First-principles data

## AuInS2 (space group R-3m)
DFT (PBEsol) results
remark: without LO-TO splitting
highest zone-center phonon: 421 cm⁻¹

## SrCa2Te3 (space group P-3m1)
r2SCAN meta-GGA results
remark: without LO-TO splitting
highest zone-center phonon: 217 cm⁻¹

## VAl (space group Cmmm)
PET-OMAD-S (machine-learned potential) results
remark: doubtful: it relaxed to a cell whose proportions differ from the given one's by over 8%; without LO-TO splitting
highest zone-center phonon: 342 cm⁻¹

## HfZrS3Te (space group P3m1), -0.75% biaxial strain in the (0001) plane
r2SCAN+D3(BJ) results
remark: without LO-TO splitting
highest zone-center phonon: 340 cm⁻¹

## Ta4Se3S5 (space group P3m1)
r2SCAN+D3(BJ) results
remark: without LO-TO splitting
highest zone-center phonon: 365 cm⁻¹

## LaMnCo2 (space group R-3m)
HSE06 hybrid DFT results
remark: doubtful: it relaxed to a cell whose proportions differ from the given one's by over 8%; without LO-TO splitting
highest zone-center phonon: 210 cm⁻¹

## α-elemental tin, +3% isotropic strain within the (001) plane
DFT (PBEsol) results
remark: without LO-TO splitting
highest zone-center phonon: 176 cm⁻¹
experimental value: Sn (alpha-Sn, diamond structure, Fd-3m): highest zone-centre phonon 197 cm⁻¹ (film, Raman spectroscopy)

## YScAl2N4 (space group C2/m), -1.2% isotropic strain within the (010) plane
DFT (PBEsol) results
remark: without LO-TO splitting
highest zone-center phonon: 678 cm⁻¹